Benchmark for CsSCN (Pnma)

### Density
| source | value | notes |
|---|---|---|
| measured | 2.98 g/cm³ | orthorhombic |
| r²SCAN | 2.97 g/cm³ | calculated |
| r²SCAN+rVV10 | 3.12 g/cm³ | calculated |
| PBEsol | 3.096 g/cm³ | calculated |

### Formation energy
| source | value | notes |
|---|---|---|
| measured | -50 kcal/mol, or -0.542 eV/atom | formation enthalpy, 298 K, thiocyanate |
| PBE0 | -0.474 eV/atom | calculated |
| LDA | -0.491 eV/atom | calculated |
| r²SCAN+D4 | -0.564 eV/atom | calculated |
| r²SCAN0 | -0.551 eV/atom | calculated |
| rev-vdW-DF2 | -0.517 eV/atom | calculated |
| PBE | -0.455 eV/atom | calculated |
| PBE+D3 | -0.486 eV/atom | calculated |
| r²SCAN+D3 | -0.574 eV/atom | calculated |
| r²SCAN+rVV10 | -0.583 eV/atom | calculated |
| PBEsol | -0.47 eV/atom | calculated |
| MS2 | -0.475 eV/atom | calculated |
| vdW-DF-cx | -0.51 eV/atom | calculated |
| HSE06 | -0.464 eV/atom | calculated |
| r²SCAN | -0.563 eV/atom | calculated |

### Volume
| source | value | notes |
|---|---|---|
| measured | 26.31 Å³/atom | diffraction |
| PET-OMat-S (machine-learned potential) | 28.43 Å³/atom | calculated |
| vdW-DF3-opt2 | 25.27 Å³/atom | calculated |
| PBE | 28.66 Å³/atom | calculated |
| HSE06 | 28.1 Å³/atom | calculated |
| PBE+D3 | 26.56 Å³/atom | calculated |
| PBEsol | 25.61 Å³/atom | calculated |
| SevenNet-0 (machine-learned potential) | 28.16 Å³/atom | calculated |
| r²SCAN0 | 26.58 Å³/atom | calculated |
| PBE0 | 28 Å³/atom | calculated |
| LDA | 23.39 Å³/atom | calculated |
| r²SCAN | 26.7 Å³/atom | calculated |
| MACE-MPA-0+D3(BJ) (machine-learned potential) | 26.24 Å³/atom | calculated |
| MACE-MPA-0 (machine-learned potential) | 29.17 Å³/atom | calculated |
| r²SCAN+rVV10, at 300 K with vibrations | 26.48 Å³/atom | calculated |

### Debye temperature
| source | value | notes |
|---|---|---|
| measured | 132 K | from elastic constants, from room-temperature ultrasonic elastic constants |
| vdW-DF-cx | 138 K | calculated |
| LDA | 146 K | calculated |
| HSE06+D3 | 143 K | calculated |
| SCAN | 142 K | calculated |
| PBEsol | 124 K | calculated |
| optB88-vdW | 149 K | calculated |
| HSEsol | 131 K | calculated |
| r²SCAN | 141 K | calculated |
| r²SCANh | 145 K | calculated |
| r²SCAN+D3 | 147 K | calculated |
| optB86b-vdW | 146 K | calculated |
| rev-vdW-DF2 | 145 K | calculated |
| rVV10 | 149 K | calculated |
| revPBE+D3 | 115 K | calculated |

### Bulk modulus
| source | value | notes |
|---|---|---|
| measured | 13.2 GPa | adiabatic |
| optB86b-vdW | 15.4 GPa | calculated |
| LDA | 19.4 GPa | calculated |
| r²SCAN+D3 | 15.1 GPa | calculated |
| MS2 | 12.1 GPa | calculated |
| r²SCAN | 13.3 GPa | calculated |
| vdW-DF3-opt2 | 16.1 GPa | calculated |
| r²SCAN0 | 13.6 GPa | calculated |
| PBEsol | 12.7 GPa | calculated |
| PBEsol, Reuss's bound at 300 K, on the crystal relaxed again in that | 7.79 GPa | calculated |
| vdW-DF2 | 15.1 GPa | calculated |
| HSEsol | 12.9 GPa | calculated |
| HSE06+D3 | 14.9 GPa | calculated |
| optB88-vdW | 16.3 GPa | calculated |
| LDA, Reuss's bound, as under hydrostatic pressure | 18.7 GPa | calculated |